TiNbAl₃Pt₃ (Pmm2, orthorhombic) by r2SCAN+D3(BJ) => DOS near E_F (about ±0.4 eV) 0.586 states/eV per atom, formation energy referenced to the Pmmn phases of Nb₂Al₃Pt₃ and Ti₂Al₃Pt₃ 0.770 meV per atom
YPt₂Pd₃ (R-3m, rhombohedral), (0001) surface, 7.0 Å slab by DFT-HSE06 => vacuum work function 4.1 eV
PdSbF₆ (Fm-3m, cubic), (001) surface, 8.3 Å slab by WC (remark: doubtful: this method may have relaxed the cell to another structure than the given one) => vacuum work function 7.4 eV
Mg₁₄Ge₅O₂₄ (Pbam, orthorhombic), neutral O-site vacancy (site 3 of 9), 86-atom supercell by DFT-r2SCAN => max. displacement of host atoms 0.192 angstrom
Mg₂Ru₂P (C2/m, monoclinic), neutral H at an interstitial site, 30-atom supercell by DFT (LDA) => DOS near E_F (about ±0.4 eV) 0.358 states/eV per atom
magnesium tantalate (P4₂/mnm, tetragonal), As incorporated on the O sublattice (site 2 of 2), 1/24 substitution by revPBE0 => calculated largest energy gap near the Fermi level 2.515 eV, calculated occupied-unoccupied gap 2.515 eV, total spin magnetic moment of the cell 1 μ_B, highest spin moment of any atom 0.431 μ_B [lab value: MgTa2O6 (P42/mnm): optical gap = 4.28 eV (at an unstated temperature, from the absorption edge in transmission, on a single crystal)]
NaAgN₂O₄ (Fdd2, orthorhombic), (100) surface, 9.6 Å slab by mTASK => VBM depth below vacuum 5.3 eV
BiSb₃S₂Se₂Te₂ (Pm, monoclinic) by HSE06+D3 => density 6.102 g/cm3, average nearest-neighbour interatomic distance 2.784 angstrom, a 7.058 angstrom, lattice parameter b 4.081 angstrom, lattice constant c 10.14 angstrom, conventional-cell β 101.6 degrees
O3-type sodium titanium disulfide, neutral Ti-site vacancy, 28-atom supercell by PBEsol+DMFT => maximum dynamically screened moment of a d shell in the paramagnetic state 0.291 μ_B, max. d-shell μ_inst 1.487 μ_B
Y₅Sc₃As₄P₄ (C2/m, monoclinic) by DFT-r2SCAN => G_VRH 60.89 GPa, VRH Young's modulus 148.6 GPa, formation energy referenced to the R-3m phases of Y₅Sc₃As₈ and Y₅Sc₃P₈ 6.512 meV per atom, ν_H 0.220, polycrystalline longitudinal sound velocity 6.028 km/s, S-wave velocity of the polycrystalline material 3.612 km/s
RhSn₄ (I4₁/acd, tetragonal), (001) surface, 17.4 Å slab by DFT-r2SCAN (remark: doubtful) => DOS near E_F (about ±0.2 eV) 0.269 states/eV per atom
Mg₂HfIn (P4/mmm, tetragonal), neutral native In interstitial, 32-atom supercell by HSE12s => DOS near E_F (about ±0.4 eV) 0.320 states/eV per atom
BaPb₃, film with its surfaces parallel to the (0001) planes, around 14 Å in thickness by HISS => DOS near E_F (about ±0.2 eV) 0.348 states/eV per atom
Nb₄SnSe₈ (F-43m, cubic), (001) surface, 15.8 Å slab by DFT (LDA) => vacuum work function 4.9 eV
SrMgLaIn (F-43m, cubic), (110) surface, 5.6 Å slab by DFT-PBEsol => DOS near E_F (about ±0.2 eV) 1.000 states/eV per atom
Ta₃AlC₂ MAX phase, Sc incorporated on the Ta sublattice (3-fold site), 1/24 substitution by r2SCAN+SOC => DOS near E_F (about ±0.4 eV) 0.243 states/eV per atom
BaSr5S3I6 (Cm) by HSE06+D3 => density 4.107 g/cm3, average nearest-neighbour interatomic distance 3.148 angstrom, a 7.840 angstrom, lattice parameter b 13.58 angstrom, lattice constant c 11.19 angstrom, conventional-cell β 103.5 degrees
Ni₂Ge₃O₈ (C2/m, monoclinic), (100) surface, 4.7 Å slab by DFT (LDA) => CBM depth below vacuum 5.3 eV
Ag₄BiSb (F-43m, cubic) by DFT-PBEsol => DOS near E_F (about ±0.4 eV) 0.360 states/eV per atom
IrPd₂Zn₅ (I4/mmm, tetragonal), (100) surface, 3.9 Å slab by DFT-PBEsol (remark: doubtful) => DOS near E_F (about ±0.2 eV) 0.472 states/eV per atom
Hf₄InC₂Sb (P-6m2, hexagonal), (11-20) surface, 5.0 Å slab by DFT (LDA) (remark: doubtful: it includes the strain energy of another functional's geometry) => surface energy σ 2.4 J m-2
In5P3As2 (C2), (100) surface, 18.8 Å film by DFT-HSE06 (remark: doubtful: it includes the strain energy of another functional's geometry) => surface energy σ 0.9 J m-2
La₂IrAg (R-3m, rhombohedral) by DFT-HSE06 => calculated energy gap 0.0 eV
SrCuGaN (P4/nmm, tetragonal), (100) surface, 15.0 Å slab by DFT-r2SCAN => vacuum work function 2.7 eV